{"compound": "FeCo2Ni3", "space_group": "C2/m", "system": "at 10 GPa", "method": "DFT-PBEsol", "length of lattice vector a [Å]": 7.788, "lattice constant b [Å]": 3.399, "lattice parameter c [Å]": 4.883, "density [g/cm3]": 9.557, "average nearest-neighbor distance [Å]": 2.398, "shortest Ni nearest-neighbour distance [Å]": 2.402}
{"compound": "rhombohedral AsMgPSn", "space_group": "R3m", "method": "DFT-PBEsol", "theoretical band gap [eV]": 0.00}
{"compound": "MgPbGe2N4", "space_group": "Cm", "method": "CHGNet 0.3.0+D3(BJ) (machine-learned potential)", "mean atomic volume [Å^3/atom]": 13.6}
{"compound": "NbCo2Ni", "space_group": "P4/mmm", "method": "DFT-PBE", "remark": "doubtful", "lattice parameter c [Å]": 7.085}
{"compound": "hexagonal Li₂MgPb", "space_group": "P6₃/mmc", "system": "(10-10) biaxial strain, ε_∥ = +2.4%, ε_⊥ = 0", "method": "RPBE+SOC", "theoretical band gap [eV]": 0.00}
{"compound": "orthorhombic CCu₃Te", "space_group": "Amm2", "method": "PET-OMat-S (machine-learned potential)", "remark": "doubtful", "mean atomic volume [Å^3/atom]": 14.0}
{"compound": "tetragonal CrO₆W", "space_group": "P4/mmm", "method": "DFT-r2SCAN", "mean atomic volume [Å^3/atom]": 12.8}
{"compound": "orthorhombic Ba₂NiO₆Tl₂", "space_group": "Aea2", "method": "PBE+U", "length of lattice vector a [Å]": 5.726, "lattice constant b [Å]": 22.77, "lattice parameter c [Å]": 5.685}
{"compound": "Ga6Te3Se2S", "system": "sheet, +1.5% uniaxial strain along a shortest lattice vector", "method": "DFT-r2SCAN", "theoretical band gap [eV]": 1.54}
{"compound": "GeSi3O8", "space_group": "Immm", "system": "+1.5% biaxial strain in the (001) plane", "method": "DFT-PBEsol", "lowest zone-center optical phonon frequency (negative if imaginary) [cm⁻¹]": 211.3, "mean electronic dielectric constant ε_∞": 3.730, "direction-averaged n(0)": 1.931}
{"compound": "Ga3AlO6", "space_group": "Cm", "system": "+1% uniaxial strain along [010]", "method": "HSE06@PBE", "theoretical minimum direct band gap [eV]": 4.590, "expt.": "Al0.5Ga1.5O3 (alloy, monoclinic beta, C2/m): band gap = 5.15 eV (film, XPS energy loss onset)"}
{"compound": "hexagonal Sb₃Y₅", "space_group": "P6₃/mcm", "system": "uniaxial [1-100] strain of +2%", "method": "PET-MAD-S 1.6 (machine-learned potential)", "mean atomic volume [Å^3/atom]": 27.9}
{"compound": "tetragonal CdLa₂Se₄", "space_group": "I-42d", "method": "DFT-PBE", "theoretical band gap [eV]": 1.08}
{"compound": "FeZn5O6", "space_group": "Cm", "method": "DFT-r2SCAN", "net magnetic moment μ [Bohr magnetons per atom]": 0.35}
{"compound": "monoclinic ordered Ge₁.₅Si₁.₅N₄", "space_group": "Cc", "system": "(001) plane strained biaxially by +3%", "method": "PBE+D3(BJ)", "remark": "doubtful", "m_h* (harmonic average over directions) [m_e]": 1.256}
{"compound": "rhombohedral ClMn₂P", "space_group": "R-3m", "method": "PBE+U", "theoretical minimum direct band gap [eV]": 2.436}
{"compound": "cubic BZO", "space_group": "Pm-3m", "method": "revPBE", "theoretical minimum direct band gap [eV]": 3.473, "expt.": "smallest direct gap = 5.3 eV (cubic perovskite, Γ-Γ)"}
{"compound": "trigonal ordered ScIn₀.₅Ga₀.₅Se₃", "space_group": "P-3m1", "method": "DFT-PBEsol", "remark": "doubtful: it includes the strain energy of another functional's geometry", "formation energy [eV/atom]": -0.88}
{"compound": "rhombohedral PtRu₃", "space_group": "R-3m", "method": "DFT-PBE", "mean atomic volume [Å^3/atom]": 14.3}
{"compound": "orthorhombic Mo₅N₈Ti₃", "space_group": "Pmm2", "system": "uniaxial [001] strain of -1.5%", "method": "DFT-PBEsol", "mean density of states in a window of roughly ±0.4 eV centred on E_F [states/eV per atom]": 0.317}
{"compound": "B2 CuZr", "method": "PW91", "single-crystal elastic constant C44 [GPa]": 50.35, "ν_VRH": 0.388, "longitudinal wave speed c_L in a polycrystal [km s⁻¹]": 4.750, "v_t (polycrystal) [km s⁻¹]": 2.029, "Debye temperature from elastic constants [K]": 264.1, "expt.": "CuZr (amorphous): Poisson's ratio = 0.36 (293 K), transverse speed of sound = 1.98 km/s (ultrasonic velocity), Debye temperature = 231 K"}
{"compound": "ZrSiC2", "space_group": "R3m", "method": "DFT-PBE", "m_h* (harmonic average over directions) [m_e]": 0.819}
{"compound": "monoclinic GaIn₂N₄Y", "space_group": "Cm", "method": "PET-OMat-S (machine-learned potential)", "remark": "without LO-TO splitting", "highest optical phonon frequency at Γ [cm⁻¹]": 604}
{"compound": "tetragonal NbO₆Sr₂Ti", "space_group": "P4/mmm", "method": "PET-OMat-S (machine-learned potential)", "mean atomic volume [Å^3/atom]": 13.0}
{"compound": "monoclinic ordered Ta₀.₂₅Nb₀.₇₅Se₂", "space_group": "P2/m", "system": "(100) plane strained biaxially by +1%", "method": "GFN1-xTB (tight binding)", "mean density of states in a window of roughly ±0.4 eV centred on E_F [states/eV per atom]": 1.258, "E(ε) − E(0) [meV atom⁻¹]": 1.682, "average of the two in-plane principal stresses (tension taken as positive) [GPa]": 1.215}
{"compound": "monoclinic Ag₂CO₇SiSn", "space_group": "P2₁/m", "method": "DFT-PBEsol", "formation energy [eV/atom]": -1.47}
{"compound": "Bi₂InSbSe₆", "system": "sheet", "method": "DFT-r2SCAN", "theoretical band gap [eV]": 1.05}
{"compound": "Hf2SnSe6", "space_group": "P-3m1", "method": "PBE+D3(BJ)", "theoretical minimum direct band gap [eV]": 0.957}
{"compound": "tetragonal sodium lanthanum titanate", "space_group": "I-42m", "method": "DFT-PBE", "remark": "doubtful", "effective mass of electrons [m_e]": 0.75}
{"compound": "tetragonal IrLa₂Pb₄Pd₃", "space_group": "P4mm", "method": "PET-MAD-S 1.6 (machine-learned potential)", "lowest zone-center optical phonon frequency (negative if imaginary) [cm⁻¹]": -45.69}
{"compound": "Na3Sb", "space_group": "Pmm2", "system": "at 2 GPa", "method": "DFT-r2SCAN", "largest Sb–ligand distance in the first coordination shell [Å]": 3.404, "relative volume change [%]": -8.421}
{"compound": "orthorhombic O₉SnSr₃Zr₂", "space_group": "Cmmm", "system": "at 12 gigapascals", "method": "r2SCAN+rVV10", "m_h* (harmonic average over directions) [m_e]": 1.148}